{"compound": "orthorhombic Hf2ZrO", "space_group": "#52", "method": "SevenNet-l3i5 (machine-learned potential)", "volume per atom [Å³/atom]": 18.1}
{"compound": "HfIrCoIn", "space_group": "F-43m", "method": "PET-OMat-S (machine-learned potential)", "volume per atom [Å³/atom]": 16.5}
{"compound": "trigonal Pd2Ga2Cd", "space_group": "#164", "method": "optPBE-vdW", "volume per atom [Å³/atom]": 18.5}
{"compound": "orthorhombic BaCaMg2P2H2", "space_group": "#74", "method": "r²SCAN", "volume per atom [Å³/atom]": 19.9}
{"compound": "rock-salt aluminum monophosphide", "method": "vdW-DF3-opt2", "volume per atom [Å³/atom]": 16.2}
{"compound": "monoclinic BaIrRhGa5", "space_group": "#12", "method": "GGA-PBEsol", "volume per atom [Å³/atom]": 19.2}
{"compound": "orthorhombic Sr2HfTe4", "space_group": "#55", "method": "GGA-PBEsol", "volume per atom [Å³/atom]": 33.6}
{"compound": "tetragonal La4Al3FeC4N4", "space_group": "#121", "method": "MACE-MPA-0 (machine-learned potential)", "volume per atom [Å³/atom]": 13.2}
{"compound": "cubic K2PdH6", "space_group": "#225", "method": "r²SCAN", "volume per atom [Å³/atom]": 14.9}
{"compound": "monoclinic TaRuSi", "space_group": "#11", "method": "r²SCAN", "volume per atom [Å³/atom]": 14.6}
{"compound": "monoclinic TiV6Mn2", "space_group": "#12", "method": "r2SCAN+rVV10", "volume per atom [Å³/atom]": 12.7}
{"compound": "tetragonal CoNiCu", "space_group": "#99", "method": "MACE-MPA-0 (machine-learned potential)", "volume per atom [Å³/atom]": 11.3}
{"compound": "trigonal GeSeO", "space_group": "#144", "method": "GGA-PBEsol", "volume per atom [Å³/atom]": 20.7}
{"compound": "orthorhombic Pb4Se3Te", "space_group": "#44", "method": "r²SCAN", "volume per atom [Å³/atom]": 31.1}
{"compound": "trigonal K3NaO2", "space_group": "#164", "method": "B3PW91", "volume per atom [Å³/atom]": 29.9}
{"compound": "cubic Ti2Rh6B", "space_group": "#225", "method": "r2SCAN+rVV10", "volume per atom [Å³/atom]": 13.3}
{"compound": "AgGaSTe", "space_group": "I212121", "method": "GGA-PBEsol", "volume per atom [Å³/atom]": 25.0}
{"compound": "hexagonal CaMg6Gd", "space_group": "#187", "method": "r²SCAN", "volume per atom [Å³/atom]": 26.0}
{"compound": "monoclinic trihafnium tetranitride", "space_group": "#12", "method": "GGA-PBEsol", "volume per atom [Å³/atom]": 12.9, "expt.": "Hf3N4 (I-43d): volume 10.75 Å³/atom (diffraction)"}
{"compound": "triclinic Cs2Rb2K4PdPt3Te8", "space_group": "#1", "method": "HSE", "volume per atom [Å³/atom]": 35.4}
{"compound": "orthorhombic Zr2Pt2SiGe", "space_group": "#31", "method": "PET-OMat-S (machine-learned potential)", "volume per atom [Å³/atom]": 17.0}
{"compound": "Zn2Hg2TeSe3", "space_group": "Cm", "method": "MACE-MPA-0 (machine-learned potential)", "volume per atom [Å³/atom]": 28.7}
{"compound": "tetragonal Ca4YSe5", "space_group": "#87", "method": "SevenNet-0 (machine-learned potential)", "volume per atom [Å³/atom]": 26.1}
{"compound": "AgCuInGaSe2Te2", "space_group": "C2", "method": "PET-MAD-S 1.6 (machine-learned potential)", "volume per atom [Å³/atom]": 27.6}